First-principles data

In-Au-Bi compound InAu₂Bi (Pmma, no. 51)
functional: r2SCAN
calculated band gap: 0.00 eV

La-Pd-Rh compound La₄Pd₃Rh (P-1, no. 2), -1% equibiaxial strain in (001)
functional: MACE-MPA-0 (machine-learned potential)
volume: 25.4 Å³/atom

Ga₄AlInN₆ (gallium aluminum indium nitride) (R3, no. 146), (11-20)-plane biaxial strain: +2%, cell clamped out of plane
functional: HSE06
calculated smallest direct gap: 2.699 eV
energy relative to the unstrained cell: 12.37 meV/atom
mean in-plane stress, positive in tension: 8.292 GPa

CoTi₂Te₄ (cobalt titanium telluride) (C2/m, no. 12)
functional: PET-OMat-S (machine-learned potential)
lowest optical phonon at the zone centre (negative if imaginary): 64.38 cm⁻¹

Sc₄Ni₆SnGe₃ (scandium nickel tin germanide) (Pm, no. 6), under an applied pressure of 1.5 GPa
functional: r2SCAN
density of states within about 0.4 eV of the Fermi level: 0.621 states/eV per atom

Mo3Au5 (Pmm2)
functional: PET-OMat-S (machine-learned potential)
remark: without LO-TO splitting
top optical phonon: 224 cm-1

C₆F₁₅P (R-3, no. 148), under an applied pressure of 1.5 GPa
functional: r²SCANh
calculated smallest direct gap: 6.052 eV

Ir7Mn2 (P-31m)
functional: r2SCAN
remark: not the ground state
density of states within about 0.2 eV of the Fermi level: 0.780 states/eV per atom
spin polarisation near the Fermi level: 23.11 %
largest spin moment on one atom: 3.402 μB

Rb₃NaAu₂As₂ (rubidium sodium gold arsenide) (Pm, no. 6)
functional: r2SCAN
energy of formation: -0.58 eV/atom

Y-Cu-Al-In compound Y₃Cu₃AlIn₂ (Ama2, no. 40)
functional: r2SCAN
density of states within about 0.4 eV of the Fermi level: 0.485 states/eV per atom
energy relative to the Amm2 order with 67% unlike pairs: 5.075 meV/atom

paramontroseite VO₂, uniaxial [001] strain of +1%
functional: HSE06
largest spin moment on one atom: 0.816 μB

LaRhH6 (R-3m)
functional: r2SCAN
energy of formation: -0.54 eV/atom

TiIrO₄ (titanium iridium oxide) (Cmmm, no. 65)
functional: HSE06
calculated band gap: 0.00 eV

Ta₂O₅ (tantalum oxide) (C2/m, no. 12), under an applied pressure of 6 GPa
functional: TPSSh
onset of strong absorption (10 per μm): 4.181 eV
reflectance at 589 nm: 14.88 %
refractive index at 589 nm: 2.256
extinction coefficient at 589 nm: 0.000
refractive index at 193 nm: 2.164
extinction coefficient at 193 nm: 1.117
measured: Ta2O5 (phase not stated) at ambient pressure: refractive index 2.28 (at 400 nm)

Rh-Pt-Ni-Ru compound Rh₄Pt₆NiRu (P-1, no. 2)
functional: r2SCAN
remark: doubtful
energy of formation: -0.01 eV/atom

Br (I4/m, no. 87)
functional: PET-MAD-S 1.6+D3(BJ) (machine-learned potential)
volume: 35.0 Å³/atom
measured: Br (Cmce): volume 31.89 Å³/atom (5 K, diffraction)

KAg₃ZrSe₂S₂ (Cmm2, no. 35), +3% equibiaxial strain in (001)
functional: PBEsol
mean electron mass: 0.28 m_e

CS₂ (R-3c, no. 167)
functional: TASK
hole mass (harmonic mean over directions): 2.764 m_e

IrNiSi (iridium nickel silicide) (P4/nmm, no. 129), under an applied pressure of 6 GPa
functional: PET-OMat-S (machine-learned potential)
volume: 12.3 Å³/atom

MnCo₄Te₆ (manganese cobalt telluride) (R-3, no. 148)
functional: GAM
remark: not the ground state
density of states within about 0.4 eV of the Fermi level: 0.789 states/eV per atom
spin polarisation near the Fermi level: -11.78 %
largest spin moment on one atom: 3.314 μB

MgZn₃S₃Te (P3m1, no. 156)
functional: MS-B86bl
calculated smallest direct gap: 0.691 eV

Sn₂SeTe, atomically thin sheet, both in-plane lattice constants changed by +1%
functional: HSE06
calculated band gap: 1.35 eV

Sc-Ti-Pd compound Sc₃TiPd₄ (I4/mmm, no. 139)
functional: TPSS
remark: doubtful: it includes the strain energy of another functional's geometry
energy of formation: -0.74 eV/atom

TaIr3 (I4/mmm)
functional: r²SCAN+D3(BJ)
volume: 14.7 Å³/atom
measured: TaIr3 (Pm-3m): volume 14.67 Å³/atom (diffraction)

Sc-Ti-Mn compound ScTiMn₄ (P4/mmm, no. 123)
functional: PET-OMat-S (machine-learned potential)
volume: 13.3 Å³/atom

Hf₂CuAs₄ (hafnium copper arsenide) (P-4m2, no. 115)
functional: r2SCAN
calculated band gap: 0.00 eV

FeCo5Pd (R3m)
functional: PBEsol
density of states within about 0.2 eV of the Fermi level: 1.070 states/eV per atom
spin polarisation near the Fermi level: -65.21 %
largest spin moment on one atom: 2.445 μB

LuGaB₂O₆ (R-3, no. 148)
functional: HSE06
calculated band gap: 6.86 eV

Fe5Pt4Ni (P4/mmm)
functional: LDA
calculated band gap: 0.00 eV

Bi2S2Te (Immm)
functional: rev-vdW-DF2
volume: 33.9 Å³/atom

MnFeSi₂ (manganese iron silicide) (P4/mmm, no. 123)
functional: RPA@PBEsol
remark: doubtful: it includes the strain energy of another functional's geometry
energy of formation: -0.26 eV/atom

MgZnSiAl2 (I4mm), +1% uniaxial strain along [110]
functional: PBEsol
density of states within about 0.2 eV of the Fermi level: 0.320 states/eV per atom
energy relative to the unstrained cell: 0.333 meV/atom
uniaxial stress, positive in tension: 0.684 GPa